When NbMo (P4/nmm, no. 129) (2 + 2 superlattice) is calculated with vdW-DF2, the density of states within about 0.4 eV of the Fermi level is 0.740 states/eV per atom.
When zinc-blende AlSb (-3% uniaxial strain along [110]) is calculated with DFT (PBEsol), the volume is 28.7 Å³/atom. Experimentally, unstrained AlSb (F-43m) has a volume of 28.86 Å³/atom (diffraction).
When rock-salt MgSe (Fm-3m, no. 225) (+1.8% shear strain between [110] and [001]) is calculated with PBEsol on HSE06 bands+SOC, the electron mobility at 300 K (mean over directions) is 145.8 cm²/(V s) and the hole mobility at 300 K (mean over directions) is 34.64 cm²/(V s).
When Cu3Au-type NbIr3 is calculated with DFT (PBEsol), the bulk modulus is 349 GPa.
When AlB2-type VB2 (at 10 GPa) is calculated with DFT (PBEsol), the bulk modulus is 338 GPa. When VB2 (P6/mmm) is measured, the bulk modulus is 262 GPa (high-pressure X-ray diffraction).
We ran DFT (PBEsol) on IrCuAl2 (P4/mmm, no. 123) and found that its bulk modulus is 181 GPa.
When AgPb3 (Pm-3m, no. 221) is calculated with TPSS (remark: doubtful: the cell and its end members may not have kept one structure), the energy of mixing from Pb and Ag in the Fm-3m structure is 100.5 meV/atom.
When PtIn2 (Fm-3m, no. 225) is calculated with r2SCAN meta-GGA, the volume is 21.9 Å³/atom. In the lab, it shows a volume of 21.37 Å³/atom (diffraction).
When ZnGa2 (Fm-3m, no. 225) is calculated with r2SCAN meta-GGA, the volume is 17.9 Å³/atom.
We ran DFT (PBEsol) on HfMoN (P3m1) and found that its density of states within about 0.2 eV of the Fermi level is 0.304 states/eV per atom, its mean Fermi velocity is 5.811 10⁵ m/s, its shear modulus (Hill average) is 128.2 GPa, its Young's modulus (Hill average) is 326.3 GPa, its elastic constant C11 is 441.9 GPa and its elastic constant C12 is 114.2 GPa.
When Ba (Fm-3m, no. 225) is calculated with PET-OMAD-S (machine-learned potential), the volume is 58.6 Å³/atom. Measurements on Ba (Im-3m) find a volume of 63.44 Å³/atom (300 K, diffraction).
When ScAlNAs (P3m1, no. 156) is calculated with MACE-MPA-0 (machine-learned potential), the formation energy is -1.04 eV/atom.